hexagonal ordered GaSe0.5S0.5 [P63mc, No. 186], 2D form, 4-layer by r²SCAN+D3(BJ) -> computed min. direct gap 1.623 eV
hexagonal Li3Sb (lithium antimonide) [P63/mmc, No. 194], (11-20) face, 11.4 Å thick film by LAK -> computed min. direct gap 1.160 eV [expt.: Li3Sb (Fm-3m): smallest direct gap 3.1 eV (film, optical)]
monoclinic NbHfNO3 [P21, No. 4] by r2SCAN meta-GGA -> computed min. direct gap 2.947 eV
2H-Si0.5Ge0.5 by AM05 -> computed min. direct gap 0.485 eV
trigonal Si3Ge2Sn [P3m1, No. 156], (11-20) face, 4.0-Å-thick slab passivated with hydrogen by HSE06@PBE -> computed min. direct gap 2.721 eV
PbSeO3 [P21/m], sheet, 2 layers by rev-vdW-DF2 -> computed min. direct gap 3.247 eV [expt.: bulk PbSeO3 (P21/m): band gap 3.17 eV]
ZrO2 [P42/nmc], (100) surface, 7.2 Å film by HSE06@PBE -> computed min. direct gap 5.374 eV [expt.: ZrO2 (tetragonal, P42/nmc): smallest direct gap 5.87 eV (film, nanostructure, 5 nm layers in Al2O3 nanolaminate, Al2O3 absorption subtracted, optical transmission and reflection)]
trigonal Sn3SSeTe [P3m1, No. 156], (11-20) face, 6.4 Å thick film by HSE06 hybrid DFT -> computed min. direct gap 1.125 eV
trigonal WSSe [P3m1, No. 156], 2D form, 1-layer slab by HSE03 -> computed min. direct gap 2.032 eV [expt.: WSSe (alloy, P63/mmc): optical gap 1.77 eV (1 layer, micro-photoluminescence peak)]
Ga5P2As2Sb [Imm2], (100) surface, 4.0 Å film by DFT (PBE) -> computed min. direct gap 0.853 eV
CsCl (cesium chloride), (001)-oriented slab, roughly 14 Å in thickness, outermost Cs sites occupied by Tl by SCAN -> computed min. direct gap 3.799 eV
orthorhombic Zn2HgSeTe2 [Imm2, No. 44], (100) face, 6.4 Å thick film by DFT (PBE) -> computed min. direct gap 1.323 eV
Zn2PI [R3m], (11-20) surface, 4.0 Å film by HSE06@PBE -> computed min. direct gap 3.699 eV
monoclinic GeSiN2O [P21, No. 4], (100) face, 9.7 Å thick film by HSE06@PBE -> computed min. direct gap 4.386 eV
TiO2-II [Pbcn], (001) surface, 7.3 Å film by HSE06 hybrid DFT -> computed min. direct gap 3.625 eV [expt.: bulk TiO2 (anatase, I41/amd): smallest direct gap 3.5 eV]
3R-MoSSe, 2D form, 1-layer slab by PBE+D2 -> computed min. direct gap 1.675 eV
rhombohedral InTe (indium monotelluride) [R3m, No. 160], 2D form, 2-layer by PBE0@PBE -> computed min. direct gap 2.106 eV [expt.: InTe (P63/mmc): band gap 1.8 eV (film, 2 layers, scanning tunnelling spectroscopy)]
monoclinic GaAsP2 [Cm, No. 8] by PBE0@PBE -> computed min. direct gap 1.347 eV
wurtzite AlP [P63mc], (10-10) surface, 13.4 Å film by r2SCAN meta-GGA -> computed min. direct gap 2.316 eV [expt.: bulk AlP (F-43m): smallest direct gap 3.55 eV (300 K)]
rhombohedral Zn2CdMg2S5 [R3m, No. 160], (11-20) face, 3.9 Å thick film by HSEsol -> computed min. direct gap 3.615 eV
orthorhombic Ag3PS4 (silver thiophosphate) [Pmn21, No. 31], (100) face, 7.5 Å thick film by PBE0@PBE -> computed min. direct gap 3.982 eV [expt.: bulk Ag3PS4 (Pmn21): band gap 2.43 eV (powder, diffuse reflectance)]
rhombohedral ZnAl2S4 (zinc thioaluminate) [R3m, No. 160] by revPBE+D3(BJ) -> computed min. direct gap 1.280 eV
CdSe (cadmium selenide), (10-10)-oriented slab, roughly 15 Å in thickness, outermost Se sites occupied by S by RPBE -> computed min. direct gap 1.264 eV
orthorhombic ordered Ga0.2Al0.8As [Imm2, No. 44] by DFT (PBE) -> computed min. direct gap 1.496 eV